Simulation summary

With DFT-HSE06, we obtain for Sc2HfN [Immm] (remark: without LO-TO splitting) a top zone-centre optical mode of 510 cm-1.
With SevenNet-l3i5+D3(BJ) (machine-learned potential), we obtain for MgAu2F8 [C2/m] ((001) biaxial strain, ε = -4.5%) (remark: without LO-TO splitting) a top zone-centre optical mode of 642 cm-1.
With MACE-MPA-0 (machine-learned potential), we obtain for Cd4Zn2SeS3Te2 [C2] ((001) biaxial strain, ε = -3%) (remark: without LO-TO splitting) a top zone-centre optical mode of 268 cm-1.
Calculations on BaWAs3 [C2/m] with DFT-r2SCAN (remark: without LO-TO splitting) yield a top zone-centre optical mode of 284 cm-1.
Calculations on HgAlSeI [P3m1] with BEEF-vdW (remark: without LO-TO splitting) yield a top zone-centre optical mode of 428 cm-1.
With DFT-HSE06, we obtain for Na5Ge2 [R-3m] (remark: without LO-TO splitting) a top zone-centre optical mode of 201 cm-1.
Calculations on NaAlSe2 [C2/c] ((001) biaxial strain, ε = -1.6%) with DFT-HSE06 (remark: without LO-TO splitting) yield a top zone-centre optical mode of 427 cm-1.
Calculations on Rh2Ni3 [Immm] (under biaxial strain of -1.5% in the (100) plane, other dimensions fixed) with DFT-r2SCAN (remark: without LO-TO splitting) yield a top zone-centre optical mode of 264 cm-1.
With DFT-r2SCAN, we obtain for Si-III (remark: without LO-TO splitting) a top zone-centre optical mode of 462 cm-1. As measured, Si (diamond, Fd-3m) has a highest zone-centre phonon of 521 cm⁻¹ (Raman scattering).
With DFT-PBEsol, we obtain for Cu2HgBr2I2 [P1] (remark: without LO-TO splitting) a top zone-centre optical mode of 166 cm-1.
Calculations on TiSi3O8 [Pmmm] with DFT-r2SCAN (remark: without LO-TO splitting) yield a top zone-centre optical mode of 948 cm-1.
With DFT-HSE06, we obtain for HfS [P63/mmc] (keeping the TiS lattice) (remark: without LO-TO splitting) a top zone-centre optical mode of 459 cm-1.
With DFT-PBEsol, we obtain for Sr2Sb2O7 [Imma] (-1.6% biaxial strain in the (001) plane) (remark: without LO-TO splitting) a top zone-centre optical mode of 779 cm-1.
With DFT (LDA), we obtain for Tl2PdHgCl6 [C2/m] (remark: without LO-TO splitting) a top zone-centre optical mode of 351 cm-1.
Calculations on rhombohedral BaTiO3 with DFT-PBEsol (remark: without LO-TO splitting) yield a top zone-centre optical mode of 513 cm-1. In experiments on it, the highest zone-centre phonon is 522 cm⁻¹ (single crystal, Raman scattering).
Calculations on Co4PtNi [P6/mmm] (at 12 GPa) with PET-OMat-S (machine-learned potential) (remark: without LO-TO splitting) yield a top zone-centre optical mode of 314 cm-1.
Calculations on AgSnSeF [P4/nmm] with DFT-PBEsol (remark: without LO-TO splitting) yield a top zone-centre optical mode of 236 cm-1.
With PET-OMat-S (machine-learned potential), we obtain for CdZn2S3 [P3m1] (at 1.5 GPa) (remark: without LO-TO splitting) a top zone-centre optical mode of 334 cm-1.
With PET-OMAD-S (machine-learned potential), we obtain for CaTa2O6 [C2/m] (remark: without LO-TO splitting) a top zone-centre optical mode of 844 cm-1.
Calculations on Cu2Bi2O2SSe [P4mm] (+2.4% uniaxial strain along [001]) with HSE06+D3(BJ) (remark: without LO-TO splitting) yield a top zone-centre optical mode of 462 cm-1.
Calculations on Mg5OSe4 [Immm] with DFT-PBEsol (remark: without LO-TO splitting) yield a top zone-centre optical mode of 373 cm-1.
With r²SCAN+D4, we obtain for Cs2K3NaH4Br2 [Amm2] (remark: without LO-TO splitting) a top zone-centre optical mode of 917 cm-1.
Calculations on TiAgZn2 [Fm-3m] with DFT-HSE06 (remark: without LO-TO splitting) yield a top zone-centre optical mode of 240 cm-1.
With DFT-r2SCAN, we obtain for CdHg2BeTe4 [I-4] (remark: without LO-TO splitting) a top zone-centre optical mode of 412 cm-1.
With DFT-HSE06, we obtain for Ta2SiC [P63/mmc] (remark: without LO-TO splitting) a top zone-centre optical mode of 652 cm-1.
Calculations on zinc-blende CuO (uniaxially strained by -2.4% along [110]) with DFT-HSE06 (remark: doubtful: the cells may differ in a second way, such as a distortion that only some of them made, so their differences needn't come from the stated change; without LO-TO splitting) yield a top zone-centre optical mode of 362 cm-1. In the lab, unstrained CuO (monoclinic tenorite, C2/c) shows a highest zone-centre phonon of 633.5 cm⁻¹ (powder, in situ Raman).
With r²SCAN+D3(BJ), we obtain for scheelite ScVO4 ((001) biaxial strain, ε = +1.5%) (remark: without LO-TO splitting) a top zone-centre optical mode of 829 cm-1. Experiment gives unstrained ScVO4 (I41/a) a highest zone-centre phonon of 826.1 cm⁻¹ (powder, Raman).
Calculations on Li2TiF6 [P-31m] with DFT-r2SCAN (remark: without LO-TO splitting) yield a top zone-centre optical mode of 605 cm-1.
With DFT (LDA), we obtain for SnGe3S2Se2 [R3m] (remark: without LO-TO splitting) a top zone-centre optical mode of 256 cm-1.
Calculations on BeAg2SnS4 [I-42m] with DFT-PBEsol (remark: without LO-TO splitting) yield a top zone-centre optical mode of 556 cm-1.
Calculations on antifluorite Mg2Ge [Fm-3m] with PET-MAD-S 1.6 (machine-learned potential) (remark: without LO-TO splitting) yield a top zone-centre optical mode of 266 cm-1.
With rVV10, we obtain for C2INO [P-1] (at 2 GPa) (remark: without LO-TO splitting) a top zone-centre optical mode of 2187 cm-1.